Calculated properties

Formula  Space group  Case  Functional  Remark  Result  lab value
intermetallic Li<sub>3</sub>Pb  No. 225  neutral lead vacancy (VPb), 32-atom simulation cell  r²SCAN  -  mean outward displacement of first-shell atoms from the defect site 0.064 angstrom; largest displacement of a host atom 0.213 angstrom  -
CdHfO<sub>3</sub> (cadmium hafnate)  No. 161  (11-20) facet, 11.0-Å-thick slab  r²SCAN  -  surface energy σ 1.37 J m-2  -
CsRbAgSbCl6  No. 216  point defect Zn(Sb), 1 in 4  vdW-DF-C09  -  theoretical max. energy gap near E<sub>F</sub> 1.062 eV; theoretical electronic gap between occupied and empty levels 0.000 eV  -
RuNi2AgAl4  P4/mmm  neutral Ni vacancy (site 1 of 2), 32-atom cell  GGA-PBEsol  -  average DOS within approximately ±0.4 eV of the Fermi level 0.430 states/eV per atom  -
(10-10) intermetallic CoNi surface  No. 166  4.2-Å-thick slab  AM05  -  average DOS within approximately ±0.2 eV of the Fermi level 1.429 states/eV per atom; spin polarisation of the electronic states near the Fermi level -78.21 %; maximum local spin moment 1.845 μ_B  -
AsGa<sub>3</sub>Sb<sub>2</sub>  No. 156  tellurium-for-arsenic substitution (TeAs), site fraction 1/4  revPBE  -  average DOS within approximately ±0.4 eV of the Fermi level 0.128 states/eV per atom  -
niobium vanadium nitride Nb<sub>5</sub>VN<sub>3</sub>  No. 8  (010) facet, 18.2-Å-thick slab  GGA-PBE  -  average DOS within approximately ±0.2 eV of the Fermi level 0.631 states/eV per atom  -
(11-20) wurtzite gallium monophosphide surface  No. 186  9.6-Å-thick slab  GGA-PBE  -  E<sub>vac</sub> − E<sub>VBM</sub> 5.42 eV  GaP (F-43m): ionisation energy = 6.01 eV
ScTaO4  I-4m2  -  HSE  -  theoretical max. energy gap near E<sub>F</sub> 4.175 eV; theoretical electronic gap between occupied and empty levels 4.175 eV  -
alpha′-Ag<sub>3</sub>In  No. 221  -  GGA-PBEsol  -  lattice parameter a 4.138 angstrom  a = 4.144 Å (diffraction)
AsIn<sub>3</sub>PSb  No. 5  -  revPBE+D3  -  theoretical E<sub>g</sub> 0.00 eV  -
thallium indium iodide Tl<sub>5</sub>InI<sub>6</sub>  -  2D form  HSE  -  theoretical E<sub>g</sub> 3.04 eV  -
ordered Sn<sub>0.5</sub>Si<sub>0.25</sub>Ge<sub>0.25</sub>O<sub>2</sub>  No. 71  -  r²SCAN  -  reciprocal of the direction-averaged inverse hole effective mass 1.367 m0  -
ordered AlP<sub>0.5</sub>As<sub>0.25</sub>Sb<sub>0.25</sub>  No. 111  selenium-for-phosphorus substitution (SeP), site fraction 1/8  PBE+D4  doubtful: it includes the strain energy of another functional's geometry  substitution energy 0.34 eV  -
barium strontium mercury arsenide BaSrHgAs<sub>2</sub>  No. 156  (11-20) facet, 4.6-Å-thick slab  GGA-PBE  -  theoretical E<sub>g</sub> 0.75 eV  -
HfSnO4  -  (010) film, about 10 Å thick ({110} on the underlying tetragonal axes), with S for the outermost O  GGA-PBEsol  -  electron work function 5.37 eV  -
ordered In<sub>0.6</sub>Al<sub>0.4</sub>P<sub>0.8</sub>As<sub>0.2</sub>  No. 8  neutral phosphorus vacancy (VP) (site 2 of 4), vs. pure elements, 30 atoms/cell  r²SCAN  -  ΔE<sub>f</sub> 3.21 eV  -
(11-20) hexagonal molybdenum monophosphide surface  -  11.3-Å-thick slab  GGA-PBE  -  mean distance to the closest neighbouring atom 2.431 angstrom; slab thickness between the outermost nuclei 10.03 angstrom; minimum distance between any two atoms 2.376 angstrom  -
(110) CuAu-type BiNa surface  -  9.6-Å-thick slab  GGA-PBE  -  average DOS within approximately ±0.2 eV of the Fermi level 0.462 states/eV per atom  -
strontium hafnium niobium oxide Sr<sub>3</sub>HfNb<sub>2</sub>O<sub>9</sub>  No. 65  -  MACE-MPA-0 (machine-learned potential)  -  E<sub>form</sub> -3.09 eV atom⁻¹  -
(010) ordered In<sub>0.5</sub>Ga<sub>0.25</sub>Al<sub>0.25</sub>N surface  No. 8  8.4-Å-thick slab  HSE06@PBE  -  E<sub>vac</sub> − E<sub>CBM</sub> 4.32 eV  -
tin platinum selenide SnPtSe<sub>4</sub>  No. 164  iodine-for-selenium substitution (ISe) (next to 3 Sn), site fraction 1/16  MACE-MPA-0 (machine-learned potential)  doubtful: it includes the strain energy of another functional's geometry  substitution energy -0.13 eV  -
sodium lithium hydride NaLi<sub>2</sub>H<sub>3</sub>  No. 164  (10-10) facet, 13.1-Å-thick slab  GGA-PBEsol  -  slab thickness between the outermost nuclei 12.24 angstrom; minimum distance between any two atoms 1.716 angstrom  -
ZrO<sub>2</sub> (zirconium(IV) oxide)  No. 137  (100) facet, 7.2-Å-thick slab  HSE06@PBE  -  theoretical E<sub>g</sub> 5.32 eV  bulk ZrO2 (tetragonal, P42/nmc): band gap = 5.8 eV